DFT results

crystal; space group; theory; result; experiment
wolframite indium niobate; -; r2SCAN; static permittivity 19.7; -
CaBiO2Br; P21/m; DD-r2SCANH with spin-orbit coupling; theoretical band gap 4.89 eV; -
antimony telluroiodide; Pnma, no. 62; r2SCAN+rVV10; volume 35.5 Å³/atom; SbTeI (C2/m): volume = 34.63 Å³/atom (diffraction)
TiIrGe; Pnma, no. 62; r2SCAN; "spin polarisation of the current, negative for the minority spin 0.0 %; lowest plasma frequency of any direction 2.26 eV; highest plasma frequency of any direction 3.12 eV; resistivity times mean free path 17.1 10⁻¹⁶ Ω m²; resistivity times mean free path, along the best axis 12.8 10⁻¹⁶ Ω m²; resistivity times mean free path, along the worst axis 22.6 10⁻¹⁶ Ω m²"; -